{"formula": "rutile GeO2", "sg": "P42/mnm", "case": "-1.5% uniaxial strain along [001]", "measured": "unstrained GeO2 (P42/mnm): volume = 9.23 Å³/atom (diffraction)", "xc": "PBEsol", "volume [Å³ per atom]": 9.4}
{"formula": "Y2TaNbO8", "sg": "C2", "case": "uniaxial strain ∥ [001]: +0.75%", "xc": "MACE-MPA-0 (machine-learned potential)", "total energy per atom referenced to zero strain [meV atom⁻¹]": 0.488, "uniaxial normal stress (compression negative) [GPa]": 1.637}
{"formula": "CdZnTe2", "sg": "P3m1", "xc": "r2SCAN", "conduction-band effective mass [mₑ]": 0.11}
{"formula": "rock-salt VN", "sg": "Fm-3m", "xc": "r2SCAN", "remark": "doubtful: it includes the strain energy of another functional's geometry", "energy relative to the WC-type phase [meV atom⁻¹]": 203.3}
{"formula": "IrCoAl2", "sg": "P4/mmm", "xc": "PBEsol", "lattice parameter a [Å]": 2.923, "lattice parameter c [Å]": 5.789, "density ρ [g/cc]": 10.25, "⟨dNN⟩ [Å]": 2.498, "min. Al–1NN distance [Å]": 2.473, "first-shell Al bond distance (max.) [Å]": 3.074}
{"formula": "Sr2MnTi2O7", "sg": "P-421m", "xc": "PBE+U", "largest local magnetic moment (spin contribution) [μ_B]": 4.540}
{"formula": "HfZr3N4", "sg": "Pm-3m", "case": "in the HfTi3N4 lattice", "xc": "PBE", "near-Fermi-level density of states (DOS, window half-width ≈ 0.2 eV) [states/eV per atom]": 0.269}
{"formula": "Ge2S2TeSe", "case": "2D slab, under an in-plane biaxial strain of -1.6%", "xc": "PBE", "remark": "doubtful", "work function Φ [eV]": 4.82}
{"formula": "Rb4MnBi2", "sg": "C2221", "xc": "PBE", "magnetic moment [μB per atom]": 0.00}
{"formula": "MgSnS2", "case": "2D slab, uniaxial ε = +1% along the shortest lattice translation", "xc": "LDA", "hole conductivity effective mass (directional harmonic mean) [mₑ]": 1.277, "total energy per atom referenced to zero strain [meV atom⁻¹]": 0.310, "2D uniaxial stress σ (positive in tension) [N/m]": 0.286}
{"formula": "CsRbClI", "sg": "P4mm", "case": "(001) in-plane biaxial strain of -3.6%, no out-of-plane cell relaxation", "xc": "PBE0@PBE", "theoretical bandgap [eV]": 6.02}
{"formula": "NbAsI", "sg": "P3m1", "xc": "PBE", "near-Fermi-level density of states (DOS, window half-width ≈ 0.2 eV) [states/eV per atom]": 0.777, "avg. Fermi velocity vF [10⁵ m/s]": 3.603}
{"formula": "Hf5CuSn3", "sg": "P63/mcm", "xc": "r2SCAN", "near-Fermi-level density of states (DOS, window half-width ≈ 0.4 eV) [states/eV per atom]": 0.675}
{"formula": "InGa4AlN6", "sg": "Cm", "xc": "LDA", "hole conductivity effective mass (directional harmonic mean) [mₑ]": 0.509}
{"formula": "CaCl2-type CaBr2", "sg": "Pnnm", "case": "uniaxial strain ∥ [010]: -0.5%", "xc": "PBEsol", "remark": "doubtful", "hole conductivity effective mass (directional harmonic mean) [mₑ]": 0.860}
{"formula": "GeBiSbTe4", "case": "sheet", "xc": "PBE", "conduction-band effective mass [mₑ]": 0.11}
{"formula": "Ge2SSe", "case": "2D slab", "xc": "PBEsol", "E_vac − E_VBM [eV]": 4.72}
{"formula": "HfZr2V2N5", "sg": "R-3m", "case": "under biaxial strain of +1.5% in the (11-20) plane", "xc": "PBEsol", "lattice parameter c [Å]": 37.67, "density ρ [g/cc]": 8.357, "⟨dNN⟩ [Å]": 2.160, "min. V–1NN distance [Å]": 2.091, "first-shell V bond distance (max.) [Å]": 2.203, "out-of-plane strain ε⊥ for the (11-20) orientation [%]": -1.117}
{"formula": "TiO2(B)", "sg": "C2/m", "case": "(001) in-plane biaxial strain of +3%, no out-of-plane cell relaxation", "xc": "GFN1-xTB (tight binding)", "total energy per atom referenced to zero strain [meV atom⁻¹]": 18.47, "mean in-plane stress σ∥ (positive = tensile) [GPa]": 8.447}
{"formula": "CoNi3Cu2Sn2", "sg": "Pm", "xc": "PBE", "near-Fermi-level density of states (DOS, window half-width ≈ 0.2 eV) [states/eV per atom]": 0.721, "near-EF spin polarization [%]": -18.39}
{"formula": "CdCoO2", "sg": "R-3m", "xc": "LDA+U", "magnetic moment [μB per atom]": 0.75}
{"formula": "CoZnTe2", "sg": "R3m", "case": "+3% uniaxial strain along [1-100]", "xc": "PBEsol", "magnetic moment [μB per atom]": 0.40}
{"formula": "WS2", "sg": "Pa-3", "measured": "WS2 (R3m): volume = 17.74 Å³/atom (diffraction)", "xc": "LDA", "volume [Å³ per atom]": 16.3}
{"formula": "zinc-blende GaP", "sg": "F-43m", "case": "-1% biaxial strain in the (001) plane", "measured": "unstrained GaP (zinc blende, F-43m): band gap = 2.26 eV (indirect)", "xc": "HSE06@PBE", "theoretical bandgap [eV]": 2.20}
{"formula": "In3AlN4", "sg": "P3m1", "xc": "LAK", "conduction-band effective mass [mₑ]": 0.11}
{"formula": "InGaNSb", "sg": "R3m", "case": "under biaxial strain of +1.6% in the (10-10) plane", "xc": "PBEsol", "volume [Å³ per atom]": 22.1}
{"formula": "SnSi4C5", "sg": "Cm", "case": "uniaxial strain ∥ [010]: -0.5%", "xc": "GFN1-xTB (tight binding)", "conduction-band effective mass [mₑ]": 0.42}
{"formula": "In", "sg": "I4/mmm", "case": "+3.6% biaxial strain in the (001) plane, other dimensions held", "xc": "PBE+D3(BJ)", "remark": "doubtful", "total energy per atom referenced to zero strain [meV atom⁻¹]": 16.73}
{"formula": "Zn4Te2SSe", "sg": "P1", "xc": "PBEsol", "conduction-band effective mass [mₑ]": 0.10}
{"formula": "BN", "sg": "F-43m", "measured": "volume = 5.91 Å³/atom (diffraction)", "xc": "PBE+D3", "volume [Å³ per atom]": 5.9}
{"formula": "In4GaSb5", "sg": "R3m", "case": "uniaxial strain ∥ [11-20]: +0.5%", "xc": "PET-OMAD-S (machine-learned potential)", "volume [Å³ per atom]": 33.5}
{"formula": "SiGe", "sg": "Imm2", "xc": "r2SCAN", "G_Hill [GPa]": 63.45, "Young's modulus (Voigt–Reuss–Hill average) [GPa]": 152.5, "Hill-averaged Poisson ratio": 0.202, "theoretical Vickers hardness (Hv, empirical model) [GPa]": 9.581, "polycrystalline P-wave velocity [km s⁻¹]": 6.580}